Computed values

TiAl (P-6m2) by GGA-PBE -> lowest optical phonon at the zone centre (negative if imaginary) 179.3 cm⁻¹
PbTiO3 (No. 38), biaxial ε∥ = -1%, (100) plane by GGA-PBE -> longest distance from Pb to its first shell of neighbours 2.620 Å, strain normal to the (100) plane 0.758 %
Zn2SeTe (R3m) by PBE0@PBE -> theoretical smallest direct gap 2.104 eV [experiment: ZnSe0.5Te0.5 (alloy, F-43m): band gap = 2.12 eV]
FeO (No. 225), biaxial ε∥ = +0.8%, (111) plane by r²SCAN -> density of states within about 0.2 eV of the Fermi level 0.609 states/eV per atom, mean Fermi velocity 3.178 10⁵ m/s, spin polarisation near the Fermi level -99.89 %, largest spin moment on one atom 3.679 μB, energy relative to the unstrained cell 0.820 meV/atom, mean in-plane stress, positive in tension 1.800 GPa [experiment: FeO (Fm-3m): ordered moment = 4.03 μB (for Fe, for the composition Fe₀.₉₉O, at 8 K, by neutron diffraction, on a powder)]
ScSbSe2Te, sheet by GGA-PBE (remark: doubtful) -> electron affinity 4.3 eV
CrSe2, sheet, on the lattice of VSe2 by GGA-PBEsol -> mean distance to the nearest neighbour 2.440 Å, height between the outermost atoms 3.092 Å, mean distance from the Cr site to its 6 nearest neighbours 2.440 Å
ordered Hf0.5Ti0.5Si (No. 11), +2.25% shear deformation between [010] and [100] by GGA-PBE -> mean distance to the nearest neighbour 2.522 Å, shortest distance from Si to its first shell of neighbours 2.402 Å, longest distance from Si to its first shell of neighbours 2.842 Å
HfGeO4 (No. 65) by LDA -> hole mass (harmonic mean over directions) 1.608 m_e, shear modulus (Hill average) 113.7 GPa, Young's modulus (Hill average) 294.4 GPa, Poisson's ratio (Hill average) 0.294, longitudinal speed of sound in a polycrystal 6.946 km/s
Sn5GeSi4 (R3m), -1% biaxial strain in the (11-20) plane by PET-MAD-S 1.6 (machine-learned potential) -> volume 27 Å³ per atom
P-AuBr, biaxial ε∥ = -2.4%, (001) plane by PBE+D3 -> volume 26 Å³ per atom [experiment: unstrained AuBr (P42/ncm): volume = 28.02 Å³/atom (diffraction)]
TlCl (No. 225), +2.25% shear deformation between [110] and [001] by GGA-PBE -> mean electronic relative permittivity 4.082, lowest optical phonon at the zone centre (negative if imaginary) 62.29 cm⁻¹ [experiment: unstrained TlCl (Pm-3m): electronic permittivity = 5.1 (square of refractive index)]
Li3VO4 (Pnma), +3% uniaxial strain along [001], other dimensions held by PET-OMAD-S+D3(BJ) (machine-learned potential) -> energy relative to the unstrained cell 2.165 meV/atom, uniaxial stress, positive in tension 2.247 GPa
Y2Sc3Al2N7 (No. 44) by GGA-PBE -> energy of formation -1.5 eV per atom
α-CsCl (No. 221) by GGA-PBEsol -> volume 34 Å³ per atom [experiment: volume = 34.84 Å³/atom (diffraction)]
cubic Laves phase ZrZn2 by GGA-PBE (remark: without LO-TO splitting) -> top optical phonon 264 cm⁻¹
Pb3CdS4 (No. 47), +2% (001) biaxial strain, out-of-plane dimension fixed by revPBE -> energy relative to the unstrained cell 7.034 meV/atom, mean in-plane stress, positive in tension 2.158 GPa